Crystal; Space group; Case; Method; Remark; Result; measured
AlZn2Sc3; Cmmm; -; r2SCAN+rVV10; -; "shear modulus μ 47 GPa; E 119 GPa"; -
(121)-oriented Ba5SbI4 surface; I4/m; -; r2SCAN; -; surface energy σ 0.35 J/m²; -
Cs3Cd7; Cmmm; -; phonons alone in r2SCAN, at 300 K; -; "r2SCAN electron mean free path at 300 K, including any spin-orbit correction 1.9 nm; resistivity due to phonon scattering at 300 K, calculated with the r2SCAN functional and any correction for spin-orbit interaction 192.36 μΩ cm"; -
Gd2SeI2; R-3m; -; Boltzmann equation in r2SCAN+rVV10; -; "wave-like tunneling fraction of the lattice thermal conductivity at 300 K from the Boltzmann transport equation with r2SCAN 1.23 %; r2SCAN Boltzmann-equation mean phonon linewidth relative to frequency at 300 K 0.76 %"; -
hexagonal lanthanum oxysulfide; P-3m1; temperature: 300; HSE06; -; "maximum directional lattice thermal conductivity κ_lat at T = 300 K (BTE with HSE06 force constants) 11.28 W m-1 K-1; directionally averaged lattice thermal conductivity κL of the isotopically pure crystal at 300 K from the HSE06 phonon BTE 10.19 W m-1 K-1; relative weight of the four-phonon channel in the scattering of phonons that carry heat, from HSE06-based Boltzmann transport at 300 K 3.9 %; mean free path above which phonons carry half of the heat at 300 K (Boltzmann transport, HSE06) 67.6 nm; HSE06 lattice thermal conductivity in the a direction at 300 K from the phonon BTE 11.28 W m-1 K-1; phononic thermal conductivity κph parallel to the crystallographic b axis at 300 K from the BTE at the HSE06 level 11.28 W m-1 K-1"; thermal conductivity 0.05 W/(cm K) (hexagonal, single crystal)
(20-21)-oriented Ca2BaSb2 surface; P-3m1; -; r2SCAN+rVV10; -; surface energy σ 0.64 J/m²; -
CuGa2AsTe2; I-4m2; temperature: 300, mass of: Te, mass: 79.0; Boltzmann equation in r2SCAN, with Te's mass set to 79; -; "coherence fraction κC/(κP + κC) at 300 K from r2SCAN BTE calculations with one element's mass modified 0.96 %; four-phonon contribution to the total scattering rate of heat-carrying phonons at 300 K with one element's mass modified (BTE, r2SCAN) 10.4 %; mean free path above which phonons carry half of the heat at 300 K (Boltzmann transport equation, r²SCAN, altered mass for one element) 172.3 nm; BTE-calculated LTC along the a axis at 300 K using r2SCAN with one element assigned a different mass 14.81 W m-1 K-1; κL along b at 300 K (r2SCAN, phonon BTE, modified mass for one element) 14.81 W m-1 K-1; κL along c at 300 K (r2SCAN BTE, mass of one atomic species changed) 10.03 W m-1 K-1"; -
Nb2Te9; P-1; temperature: 300, bands: hse06, carriers: holes, doping: 19; AMSET without the carriers' screening of phonons (r2SCAN's bands fitted to HSE06's, with spin-orbit coupling); -; "μp at 300 K from AMSET 10 cm²/(V s); hole mobility μh at 300 K along the second-highest-mobility axis (AMSET) 9 cm²/(V s); polar optical phonon (POP) fraction of intrinsic hole scattering at 300 K 96 %; polar optical phonon scattering rate of holes in the pure crystal at 300 K 79.5 per ps; μp from AMSET at 300 K and 10¹⁹ holes/cm³ 8 cm²/(V s); electrical conductivity σ computed with AMSET for 10¹⁹ cm⁻³ hole doping at 300 K 12 S/cm"; -
Bi3AlIn2; I-4m2; temperature: 300, mass of: Bi, mass: 121.8; Boltzmann equation in r2SCAN+rVV10, with Bi's mass set to 121.8; "without scattering by electrons; metallic, and in good metals electrons carry most of the heat; the lattice part leaves out scattering by electrons, so may be too high"; "κL along b at 300 K (r2SCAN, phonon BTE, modified mass for one element) 4.73 W m-1 K-1; κL along c at 300 K (r2SCAN BTE, mass of one atomic species changed) 3.03 W m-1 K-1"; -
GaInCuAgTe4; I-4; -; HSE06+D3; -; magnetization M 0.00 μ_B/atom; -
VO2(B); C2/m; -; Boltzmann equation in r2SCAN; without scattering by electrons or spins; "ratio of maximum to minimum directional lattice thermal conductivity at 300 K from the Boltzmann transport equation with the r2SCAN functional 1.35; smallest principal value of the lattice thermal conductivity tensor at 300 K from the Boltzmann transport equation with r²SCAN 7.29 W m-1 K-1; r²SCAN-calculated mean κph at 300 K 8.26 W m-1 K-1"; VO2 (P21/c): thermal conductivity 3.5 W/(m K) (polycrystal, 99% dense, 295 K, laser flash)
(110)-oriented MgCa3Se4 surface; P4/mmm; -; r2SCAN+rVV10; -; "ionization energy (IE) calculated with a semilocal XC functional 4.93 eV; CBM depth below vacuum (semi-local functional) 2.48 eV"; -